Computed values

Rb$_{2}$ScSbTe$_{4}$ (P2/m) | DFT (PBEsol) | θ$_{D}$^el: 189.1 K
Ni$_{2}$AgCuIn$_{8}$ (P422) | HSE12+SOC | cell volume per atom: 19.9 Å³/atom
Ru$_{6}$Sn$_{5}$P (Immm) | PET-OMat-S (machine-learned potential) | cell volume per atom: 16.4 Å³/atom
ordered RbInAs$_{0.75}$P$_{0.25}$ (P1) | MACE-MPA-0 (machine-learned potential) | cell volume per atom: 33.5 Å³/atom
Mn$_{2}$AuSnS$_{4}$ (I$\bar{4}$2m) | PBEsol+DMFT | maximum PM-phase persistent d-shell moment: 4.168 Bohr magnetons | largest instantaneous d-electron local moment: 4.245 Bohr magnetons
CaLaAlSn (Amm2), on the lattice of CaLaGaSn | SG4 | N(E) within ~0.2 eV of E$_{F}$: 0.590 states/eV per atom | average electron speed at the Fermi level: 2.988 10⁵ m/s
Nb$_{15}$Ga (Pm$\bar{3}$m) | DFT (r2SCAN) | formation energy: -0.05 eV/atom
NaAg$_{2}$AlF$_{6}$ (Fm$\bar{3}$m) | r2SCANh | calculated band gap: 3.81 eV
Ca$_{4}$SbS$_{2}$Cl (I4/mmm) | DFT (PBEsol) | hole effective mass (harmonic mean over directions): 0.381 m₀ | polycrystalline shear modulus in the Voigt-Reuss-Hill approximation: 30.70 GPa | isotropic Young's modulus in the Voigt–Reuss–Hill (VRH) scheme: 75.67 GPa | C11: 111.5 GPa | C12: 17.24 GPa
C$_{6}$H$_{6}$Cl$_{6}$FeO$_{9}$Ru$_{2}$ (P$\bar{1}$), at 1 GPa | hybrid DFT (HSE06) | magnetization M: 0.13 μB/atom
Zr3TeSeS4, two-dimensional crystal | DFT (PBEsol) | hole effective mass (harmonic mean over directions): 0.218 m₀
Mo$_{2}$IrAg$_{2}$Pt$_{3}$ (Pmm2), on the lattice of Mo2IrCo2Pt3 | hybrid DFT (HSE06) | N(E) within ~0.2 eV of E$_{F}$: 0.623 states/eV per atom
ordered Cd$_{0.75}$Zn$_{0.25}$S$_{0.75}$Se$_{0.25}$ (P4/mmm) | hybrid DFT (HSE06) | N(E) within ~0.2 eV of E$_{F}$: 0.035 states/eV per atom
Ti$_{6}$C$_{5}$S (C2/m) | DFT (r2SCAN) | cell volume per atom: 11.0 Å³/atom
Y$_{2}$Ti$_{2}$Rh$_{3}$ (R$\bar{3}$m) | MACE-MPA-0 (machine-learned potential) | lowest q = 0 optical phonon frequency ν$_{opt}$ (minus sign if imaginary): 84.91 cm^-1
chalcopyrite MgSiAs$_{2}$ (I$\bar{4}$2d) | QSGW | calculated band gap: 1.98 eV [experimental value: optical gap 1.83 eV (at an unstated temperature)]